Calculated properties

According to DFT (PBEsol), AgTaO3 in C2/m has an atomic volume of 14.4 Å3/atom. Experiment gives AgTaO3 (R3c) a volume of 12.10 Å³/atom (diffraction).
At the hybrid DFT (HSE06) level, MgSeO in P213 shows a calculated bandgap energy of 2.52 eV.
At the BEEF-vdW level, VPd5 in Cmmm shows an atomic volume of 15.3 Å3/atom.
According to hybrid DFT (HSE06), CdB2GeO6 in R-3 (in the unit cell of MgB2GeO6) has a calculated bandgap energy of 6.52 eV.